Calculated properties

crystal & space group & method & remark & atomic volume [Å^3/atom] & measured \\
\hline
tetragonal Ni$_4$CuAl$_5$ & P4/mmm & MACE-MPA-0 (machine-learned potential) & - & 12.2 & - \\
InSb2Se & P-1 & hybrid DFT (HSE06) & - & 34.9 & - \\
orthorhombic TaPt & Pmma & DFT (r2SCAN) & - & 16.1 & - \\
orthorhombic GeO$_2$ (germanium dioxide) & Pnma & DFT-PBEsol & doubtful: it relaxed to a cell whose proportions differ from the given one's by over 8% & 12.2 & GeO2 (P42/mnm): volume = 9.22 Å³/atom (diffraction) \\